DFT-PBE run on Fe6 Ge1 Si1 (space group P4/mmm, #123), (001) in-plane biaxial strain of +2%, no out-of-plane cell relaxation finished: net magnetic moment = 1.61 μB per atom
PET-OMat-S (machine-learned potential) run on Hg1 Sb1 Se2 (space group R-3m, #166) finished: volume = 26.5 Å³ per atom
DFT (LDA) run on hafnium germanate (space group Cmmm, #65) (remark: doubtful: it includes the strain energy of another functional's geometry) finished: formation energy = -3.00 eV per atom
DFT-PBEsol run on Ge1 O8 Sn3 (space group Pmmm, #47) finished: volume = 11.5 Å³ per atom
DFT-PBEsol run on Al2 O6 Sr1 Ti1 (space group P4/mmm, #123), cell parameters taken from SrAl2ZrO6 finished: mean electron effective mass = 0.90 electron masses
PET-OMat-S (machine-learned potential) run on lanthanum zirconate pyrochlore finished: volume = 14.5 Å³ per atom [measured: volume = 14.35 Å³/atom (diffraction)]
WC run on Ag1 Cl2 Cu1 (space group R-3m, #166) (remark: doubtful: the gap is so narrow that the bands may be crossed or inverted) finished: calculated smallest direct gap = 0.115 eV
LDA (VWN) run on Fe3 Mn3 Sn2 (space group P4mm, #99) finished: density of states within about 0.2 eV of the Fermi level = 0.769 states/eV per atom, spin polarisation near the Fermi level = 20.93 %, largest spin moment on one atom = 2.163 μB